Calculated properties

crystal	symmetry	system	experiment	theory	remark	result
KSbHf2O6	I-42m	-	-	MACE-MPA-0 (machine-learned potential)	-	energy of formation -2.73 eV per atom
ordered Zr0.25Ti0.75O2	C222, #21	uniaxial strain ∥ [001]: +2%	-	GFN1-xTB (tight binding)	doubtful	hole mass (harmonic mean over directions) 2.816 m_e
ordered Ta1.5Nb1.5Zn2	Amm2, #38	-	-	DFT-PBEsol	-	density of states within about 0.2 eV of the Fermi level 0.893 states/eV per atom
orthorhombic LaTaO4	-	+3.6% (001) biaxial strain	-	WC	-	energy relative to the unstrained cell 24.31 meV/atom; mean in-plane stress, positive in tension 7.854 GPa
Cs2CuNiF6	P4/mmm, #123	-	-	DFT-r2SCAN	-	net moment 0.00 μB per atom
SnPtS4	P2/m, #10	-	-	DFT-PBE	-	hole mass (harmonic mean over directions) 0.458 m_e
MoRu11	R32, #155	uniaxial strain ∥ [1-100]: +0.5%	-	DFT-PBE	-	density of states within about 0.4 eV of the Fermi level 0.904 states/eV per atom; energy relative to the unstrained cell 0.493 meV/atom; uniaxial stress, positive in tension 2.258 GPa
MgZnTe2	R3m	-	-	DFT-PBEsol	-	volume 30.5 Å³ per atom
Pd3PtGe2Si2	Pm	-	-	MACE-MPA-0 (machine-learned potential)	-	bulk modulus 131 GPa
TlPbI3	Pm-3m	-	-	DFT-PBE	-	bulk modulus 15 GPa
ordered Zn0.5Hg0.5S0.5Te0.5	R3m, #160	-	-	PET-OMAD-S (machine-learned potential)	-	lowest optical phonon at the zone centre (negative if imaginary) 29.84 cm⁻¹
rhombohedral perovskite CsGeI3	-	-	-	PBEsol+D3(BJ)	doubtful: this method may have relaxed the cell to another structure than the given one	shear modulus (Hill average) 15.33 GPa; Young's modulus (Hill average) 38.20 GPa; elastic constant C11 44.28 GPa; elastic constant C12 12.92 GPa; elastic constant C13 17.91 GPa; elastic constant C33 39.25 GPa
GeS	R3m	-1.5% biaxial strain in the (0001) plane	unstrained GeS (Pnma): volume 20.48 Å³/atom (diffraction)	DFT-r2SCAN	doubtful: it relaxed to a cell whose proportions differ from the given one's by over 8%	volume 22.0 Å³ per atom
ordered Mg0.25Cd0.25Zn0.5S	Pm, #6	-	-	DFT-PBEsol	-	mean electron mass 0.17 electron masses
ordered PtIn1.5Ga0.5	P-4m2, #115	uniaxial strain ∥ [100]: +1%	-	MACE-MPA-0 (machine-learned potential)	-	energy relative to the unstrained cell 0.479 meV/atom; uniaxial stress, positive in tension 0.724 GPa
CdSiMoO6	P312	-	-	PBE0@PBE	-	theoretical smallest direct gap 4.666 eV
AuCuIn	Cmcm, #63	+2% (001) biaxial strain	-	PET-MAD-S 1.6 (machine-learned potential)	-	energy relative to the unstrained cell 4.701 meV/atom; mean in-plane stress, positive in tension 2.120 GPa
RuPtNi2Al8	C2, #5	+3.38% shear deformation between [010] and [100]	-	DFT-PBE	-	theoretical band gap 0.00 eV
Pb6SeTe5	P-3m1, #164	uniaxial strain ∥ [11-20]: +1%	-	DFT-PBEsol	-	theoretical band gap 0.50 eV
Pt2Si3	P6_3/mmc, #194	+0.8% (0001) biaxial strain	-	PET-MAD-S 1.6 (machine-learned potential)	without LO-TO splitting	top optical phonon 331 cm⁻¹
α-Zr	-	-	-	DFT-PBE	without LO-TO splitting	top optical phonon 151 cm⁻¹
GaAlNP	P3m1	+0.8% biaxial strain in the (0001) plane	-	DFT-PBE	-	volume 15.9 Å³ per atom
MnSnO3	R3c	at 2.5 GPa	-	DFT-r2SCAN	-	net moment 1.00 μB per atom
LuScO3	P3m1, #156	-	-	DFT-PBEsol	-	bulk modulus 171 GPa